DFT results

crystal; space group; functional; V/N [Å3/atom]; expt.
Ba(O2)2; Immm; r²SCAN+rVV10; 16.4; -
NiP; Cmcm; r2SCAN meta-GGA; 13.2; NiP (Pbca): volume = 12.72 Å³/atom (diffraction)
PtAuSe₄; P2/m; r²SCAN+D4; 21.7; -
HgBeO₂; I4̄2d; r²SCAN+rVV10; 10.7; -
Mn₃V₂O₈; P4₃32; r²SCAN+U; 11.9; Mn3V2O8 (Cmce): volume = 11.99 Å³/atom (diffraction)
HoOs2B2; Fddd; r2SCAN meta-GGA; 14.4; -
InTa₆C₃Se₆; P3̄1m; r2SCAN meta-GGA; 19.9; -
Cs₂RbMg₂Cl₇; I4/mmm; r²SCAN+rVV10; 28.0; -
Cu₃AsS₄; Pmn2₁; HSE06 hybrid DFT; 18.5; volume = 18.46 Å³/atom (diffraction)
RbB₄CN₃; P6₃/mmc; r2SCAN meta-GGA; 14.2; -
SrC2-II; C2/c; r2SCAN meta-GGA; 19.3; volume = 19.25 Å³/atom (diffraction)
Tl₂Ge₄S₅; P2₁/c; vdW-DF3-opt2; 23.1; -
VSi₂O₆; P1̄; r2SCAN meta-GGA; 11.3; -
K4Mo2O6S2·3H2O; C2/c; r2SCAN meta-GGA; 16.4; -
Sc₂TiN₃; I4/mmm; r2SCAN meta-GGA; 10.7; -
Y5Zr16N24; P-3m1; r2SCAN meta-GGA; 13.6; -
Y₃InAs₂Te₂; R3̄m; r2SCAN meta-GGA; 29.1; -
Ta6Nb7Te26; R-3c; r²SCAN+D4; 29.1; -
ordered Hg₀.₇₅Zn₀.₂₅Te₀.₂₅S₀.₇₅; R3m; r2SCAN meta-GGA; 26.4; -
K5LiIn2NHS5; P-1; r²SCAN+rVV10; 24.9; -
Cu₂CdGeTeS₃; Cm; r2SCAN meta-GGA; 21.8; -
Sr2GaMoO5N; Cc; r2SCAN meta-GGA; 16.7; -
KP₄N₇; Pnma; r2SCAN meta-GGA; 11.8; -
Ca3ZnO4; P63mc; r2SCAN meta-GGA; 13.5; -
Os2As2TeSe; P21; r²SCAN+rVV10; 19.0; -
ordered Cd₀.₅Zn₀.₅S; Cmmm; r²SCAN+rVV10; 23.2; -
LaAuO₂; R3̄m; r2SCAN meta-GGA; 19.4; -
Zr₂₄N₃₁; Pm; r2SCAN meta-GGA; 12.5; -
Ruddlesden–Popper Sr₂FeO₃F; -; r²SCAN+U; 14.0; volume = 13.95 Å³/atom (diffraction)
Ag₂CuGaS₄; I4̄2m; r2SCAN meta-GGA; 20.6; -
NaSr₁₁B₄N₁₂; P4/mmm; r2SCAN meta-GGA; 17.4; -
PdGe; P4/nmm; DFT (PBEsol); 15.4; PdGe (Pnma): volume = 15.75 Å³/atom (diffraction)